Computed values

| Crystal | Space group | System | Functional | Remark | Result | experiment |
|---|---|---|---|---|---|---|
| CuPt-type InAlP2(11-20) surface | - | 4.1 Å film | GGA-PBE | - | E_vac − E_VBM 5.75 eV | - |
| W4S7Se | P3m1 | Cl substituting for Se, 1 in 4 | PBE0 | doubtful | total spin magnetic moment of the cell 0.500 μB; largest local magnetic moment (spin contribution) 0.073 μB | - |
| monoclinic Y2TaNbO8 | C2, monoclinic | neutral Nb monovacancy, 48-atom cell, from the pure elements | MACE-MPA-0 (machine-learned potential) | - | formation enthalpy 15.66 eV | - |
| orthorhombic lithium cuprate(010) surface | Immm, orthorhombic | 7.4 Å film | GGA-PBE | doubtful | largest local magnetic moment (spin contribution) 0.560 μB | - |
| monoclinic Zn2Al5(100) surface | C2/m, monoclinic | 14.1 Å film | GGA-PBE | - | work function 4.12 eV | - |
| orthorhombic magnesium tantalate | Amm2, orthorhombic | - | MACE-MPA-0+D3(BJ) (machine-learned potential) | - | highest Γ-point phonon frequency of the simulation cell 912.1 cm^-1 | - |
| 1T-CrTe2 | P-3m1 | - | r2SCAN+rVV10 | - | calculated electronic band gap 0.00 eV | - |
| WSSe | - | substitutional P impurity at the S site in a sheet, 1 in 12 | revTPSS | - | total spin magnetic moment of the cell 0.998 μB; largest local magnetic moment (spin contribution) 0.165 μB | - |
| monoclinic CoSb2 | P21/c | (001) surface, 11.5 Å film | r²SCAN | - | work function 4.53 eV | - |
| orthorhombic germanium selenide | - | atomically thin sheet, 2 layers | LDA | - | calculated electronic band gap 1.01 eV | GeSe (Pnma): band gap 1.26 eV (nanostructure, 4 layers, diffuse reflectance) |
| hexagonal ScTlS2(11-20) surface | P63/mmc, hexagonal | 9.3 Å film | r²SCAN | - | avg. NN distance rNN 2.635 Å; height difference between the highest and lowest nuclei in the film 8.669 Å; minimum nearest-neighbour distance 2.434 Å | - |
| tetragonal Ba5Si3 | P4/ncc, tetragonal | - | GGA-PBE | doubtful: the average over energy may be far from the value at the Fermi level itself, and can even change the other way | density of states within about 0.4 eV of the Fermi energy 0.559 states/eV per atom | - |
| trigonal SnGe2SeTe2 | P3m1, trigonal | neutral Se-on-Ge antisite defect (next to 6 Te), 24-atom cell, from the pure elements | LDA | doubtful | formation enthalpy 1.18 eV | - |
| zinc-blende indium arsenide | F-43m, cubic | neutral In monovacancy, 32-atom cell, In-rich | PET-OMat-S (machine-learned potential) | - | formation enthalpy 3.13 eV | - |
| GeSe2 | I-42d | (110) surface, 12.8 Å film | HSE | - | calculated electronic band gap 2.38 eV | bulk GeSe2 (amorphous): optical gap 2.18 eV (298 K, Tauc gap) |
| tetragonal KMgBi | P4/nmm, tetragonal | - | r²SCAN | - | enthalpy of formation -0.62 eV atom⁻¹ | - |
| L10 FeNi | P4/mmm, tetragonal | - | SevenNet-0 (machine-learned potential) | - | cell volume per atom 11.3 Å3/atom | volume 11.49 Å³/atom (diffraction) |
| wurtzite copper(I) iodide | - | substitutional Mn impurity at the Cu site, 1 in 18 | GGA-PBEsol | doubtful: the moment doesn't fit the electron count, so bands are partly filled on this k-mesh | total spin magnetic moment of the cell 4.239 μB; largest local magnetic moment (spin contribution) 3.678 μB | - |
| orthorhombic HfTiGe2Si2 | F222, orthorhombic | neutral interstitial C atom, 36-atom cell, from the pure elements | r²SCAN | - | formation enthalpy 1.40 eV | - |
| L10 MgIn | - | - | PET-MAD-S 1.6 (machine-learned potential) | - | cell volume per atom 22.4 Å3/atom | volume 23.03 Å³/atom (diffraction) |
| rhombohedral ZnGeHfSnO6 | R3, rhombohedral | - | GGA-PBE | doubtful: it includes the strain energy of another functional's geometry | enthalpy of formation -1.87 eV atom⁻¹ | - |
| monoclinic GeSi5N8 | Pm, monoclinic | neutral N monovacancy (site 8 of 8), 28-atom cell, from the pure elements | LDA | doubtful: it includes the strain energy of another functional's geometry | formation enthalpy 6.19 eV | - |
| tetragonal Sr2ZrPbO6 | P4/mbm, tetragonal | - | SCAN | doubtful | mh* (harmonic average over directions) 4.512 mₑ | - |
| rutile hafnium oxide(100) surface | - | 9.7 Å film | GGA-PBE | - | surface energy γ 1.24 J/m2 | - |
| monoclinic Zn3SSeTe | Cm, monoclinic | - | GGA-PBE | - | enthalpy of formation -0.63 eV atom⁻¹ | - |
| iron selenide | - | substitutional As impurity at the Se site in a sheet, 12.5% As | GGA-PBE | doubtful | work function 4.45 eV | - |
| trigonal AuCuSn2(11-20) surface | P-3m1, trigonal | 8.5 Å film | PBEsol+D3 | doubtful: it includes the strain energy of another functional's geometry | surface energy γ 1.33 J/m2 | - |
| cubic Si4GeC3 | P-43m, cubic | substitutional As impurity at the Ge site, 1 in 4 | r2SCAN+rVV10 | doubtful: it includes the strain energy of another functional's geometry | substitution energy -1.55 eV | - |
| GeSiN2O | P21 | (100) surface, 9.6 Å film | PBE0@PBE | - | electron affinity (EA) 3.08 eV | - |
| rhombohedral Pb2PF | R-3m, rhombohedral | - | GGA-PBEsol | doubtful: it includes the strain energy of another functional's geometry | enthalpy of formation -0.79 eV atom⁻¹ | - |
| low cristobalite (silica) | - | (001) slab, 8.8 Å film | LDA | - | calculated Eg^dir 3.534 eV | bulk SiO2 (P42/mnm): optical gap 8.75 eV (single crystal, 290 K, optical absorption threshold) |
| trigonal Ga3AlAs4 | P3m1, trigonal | - | HSE06@PBE | - | calculated widest DOS gap near the Fermi level EF 1.120 eV; calculated HOMO-LUMO gap 1.120 eV | Ga0.75Al0.25As (alloy, F-43m): band gap 1.81 eV (film, 300 K, direct, reflectivity) |